When Sr2TiRuO6 (space group P4/mmm) (+1.5% uniaxial strain along [100]) is calculated with GGA-PBE, the c-axis length is 3.878 Å, the mass density is 5.653 g/cm³, the mean NN distance is 2.122 Å, the d_min(O–first shell) is 1.939 Å, the first-shell O bond distance (max.) is 2.014 Å and the average transverse strain is -0.389 %.

We ran PBE+U on MgCoGaO4 (space group Imma) and found that its a is 5.860 Å, its unit-cell parameter b is 5.888 Å and its c-axis length is 8.318 Å.

When yttrium nickel silicide (YNi2Si2) (space group I4/mmm) ((001)-plane biaxial strain: +2.25%, cell clamped out of plane) is calculated with GGA-PBEsol, the computed E_g is 0.00 eV.

We ran SCAN on ordered Mg0.25Zn0.75O (space group Pmm2) ((001) in-plane biaxial strain of +1.5%) and found that its atomic volume is 11.8 Å^3/atom.

We ran RPBE on cesium gold selenide (CsAu3Se2) (space group P-3m1) ((10-10) in-plane biaxial strain of -2.25%) and found that its strain energy is 0.780 meV atom⁻¹ and its average in-plane normal stress (+ tensile, − compressive) is -0.166 GPa.

When ordered Ge0.5Sn0.5O2 (space group F-43m) is calculated with r²SCAN, the atomic volume is 24.7 Å^3/atom.

We ran WC on C1 Hf1 N1 Nb1 (space group R3m) (under an applied pressure of 5 GPa) and found that its density of states within about 0.2 eV of the Fermi energy is 0.328 states/eV per atom and its mean magnitude of the group velocity on the Fermi surface is 6.720 10⁵ m/s.

Experiment gives Mo1 O6 S1 (C2/c) a volume of 14.02 Å³/atom (diffraction). When Mo1 O6 S1 (space group P4212) is calculated with CHGNet 0.3.0 (machine-learned potential), the atomic volume is 14.9 Å^3/atom.

Experiment gives H2 Ni1 O5 S1 (monoclinic kieserite type (alpha), C2/c) a = 6.829, b = 7.605, c = 7.463 Å (single crystal, 293 K, C2/c setting, single-crystal XRD, on the paper's own axes). Experiment gives unstrained H2 Ni1 O5 S1 (monoclinic, C2/c) a density of 3.357 g/cm³ (293 K, X-ray density, powder X-ray diffraction). We ran GGA-PBE on H2 Ni1 O5 S1 (space group C2/c) (uniaxial strain ∥ [001]: -1%) and found that its a is 6.766 Å, its unit-cell parameter b is 7.840 Å, its c-axis length is 7.418 Å, its mass density is 3.251 g/cm³, its mean NN distance is 1.390 Å and its d_min(S–first shell) is 1.479 Å.

We ran PET-MAD-S 1.6 (machine-learned potential) on Ca1 Pb3 S2 Se2 (space group P4/mmm) and found that its lowest q = 0 optical phonon frequency ν_opt (minus sign if imaginary) is 14.44 cm-1.

When Pd2In3 (space group P-3m1) is calculated with GGA-PBE, the density of states within about 0.2 eV of the Fermi energy is 0.285 states/eV per atom.

We ran DFT-LDA on PdP2 (space group C2/c) and found that its lowest q = 0 optical phonon frequency ν_opt (minus sign if imaginary) is 116.3 cm-1.

We ran GGA-PBEsol on Fe3Pb intermetallic (space group Fm-3m) and found that its magnetic moment per atom is 1.73 μB/atom.

We ran GGA-PBE on PtPdSi2 (space group Pmn21) (-2% biaxial strain in the (001) plane) and found that its density of states within about 0.2 eV of the Fermi energy is 0.256 states/eV per atom, its strain energy is 9.465 meV atom⁻¹ and its average in-plane normal stress (+ tensile, − compressive) is -5.067 GPa.

We ran PET-OMat-S (machine-learned potential) on Fe7Ru intermetallic (space group P-6m2) (under an applied pressure of 4 GPa) and found that its atomic volume is 10.5 Å^3/atom.

When barium zirconium titanium oxide (Ba2ZrTiO6) (space group P4/mmm) (under an applied pressure of 8 GPa) is calculated with PET-OMat-S (machine-learned potential), the atomic volume is 13.5 Å^3/atom.